Cs2Rb2CdP2 (R-3m) by r2SCAN+rVV10 → electron DOS effective mass 0.29 mₑ, effective density of states at the conduction band edge at 300 K 3.9e+18 per cm³, energy separation between the two lowest conduction bands 1.27 eV, effective mass of holes 3.1 mₑ, hole DOS effective mass 7.3 mₑ, hole effective density of states (Nv) at 300 K 4.9e+20 per cm³
orthorhombic Ge1 Ni2 Rh2 Si1 (Pmc2$_1$) by r2SCAN → bare Drude plasma energy 2.60 eV, lowest bare plasma energy over all polarisations 2.33 eV, lowest plasmon frequency 21.58 eV, percentage of solar radiation absorbed by an opaque slab 47 %, daylight transmission at 10 nm thickness 26 %, width of the hyperbolic frequency range 0.00 eV
monoclinic C$_6$H$_4$Au$_2$Cl$_6$N$_2$S$_2$ (C2/c) by r2SCAN+rVV10 → electron DOS effective mass 5.0 mₑ, effective density of states at the conduction band edge at 300 K 2.8e+20 per cm³, energy separation between the two lowest conduction bands 0.00 eV, effective mass of holes 7.1 mₑ, hole DOS effective mass 6.7 mₑ, hole effective density of states (Nv) at 300 K 4.3e+20 per cm³
monoclinic Fe1 La1 O6 Sn1 Sr1 (Pc) by r2SCAN+U → closest Fe–O contact distance 2.01 Å, closest Sn–O contact distance 2.06 Å, closest La–O contact distance 2.42 Å, closest Sr–O contact distance 2.49 Å
K2EuF6 (Immm) by r2SCAN → μ_Eu 5.51 μB
tetragonal Ba2 Cu1 O6 Ru1 (I4/mmm) by r2SCAN+U → Bader volume averaged over Ba sites 21.0 Å^3, Bader volume averaged over Cu sites 8.9 Å^3, Bader volume averaged over Ru sites 9.2 Å^3, Bader volume averaged over O sites 11.9 Å^3
monoclinic Au1 Ni1 Te4 (P2/m) by HSE06 → computed VBM–CBM gap 0.00 eV
hexagonal Ga2 Rh1 Zr6 (P$\bar{6}$2m) by r2SCAN → volume 20.4 Å³ per atom
tetragonal Ba1 Cl1 F2 Na1 (P4mm) by r2SCAN shifted to the HSE06 gap → lowest photon energy with direct absorption coefficient α$_{dir}$ ≥ 1 μm⁻¹ 7.04 eV, computed blueshift of the absorption onset from the bandgap 0.02 eV, lowest photon energy with direct absorption coefficient α$_{dir}$ ≥ 10 μm⁻¹ 7.75 eV, α at 589 nm (direct transitions only) 0.00 per μm, theoretical maximum power conversion efficiency of a 0.5 μm thick solar cell from direct absorption 0.0 %
orthorhombic Gd1 Si1 (Pnma) by r2SCAN → volume 22.3 Å³ per atom [measured: volume 22.12 Å³/atom (diffraction)]
cubic Mo3 N1 Rh2 (P4$_1$32) by r2SCAN → real permittivity ε′ at 633 nm -4.9, imaginary part of the dielectric function at 633 nm 48
tetragonal Ge4 In2 Ir4 La1 (I$\bar{4}$2m) by r2SCAN → imaginary part of the interband dielectric function at 0.5 eV 3.7, imaginary part of the interband dielectric function at 0.75 eV 2.8, imaginary part of the interband dielectric function at 1 eV 5.4, imaginary part of the interband dielectric function at 1.25 eV 8.9, imaginary part of the interband dielectric function at 1.5 eV 11, imaginary part of the interband dielectric function at 2 eV 10
tetragonal Pt2 W1 (I4/mmm) by r2SCAN → mean Bader charge on tungsten atoms 1.05 e, mean Bader charge on platinum atoms -0.53 e
trigonal Al1 Fe1 H6 K1 (P312) by r2SCAN → Bader volume averaged over K sites 21.8 Å^3, Bader volume averaged over Fe sites 11.7 Å^3, Bader volume averaged over Al sites 4.6 Å^3, Bader volume averaged over H sites 9.1 Å^3
orthorhombic Ba3 Zn11 (Immm) by r2SCAN → imaginary part of the interband dielectric function at 3 eV 10, imaginary part of the interband dielectric function at 5 eV 3.5
orthorhombic Pd1 Ta4 W3 (Pmmm) by r2SCAN → C$_{44}$ 105 GPa, C$_{55}$ 75.2 GPa, C$_{66}$ 84.7 GPa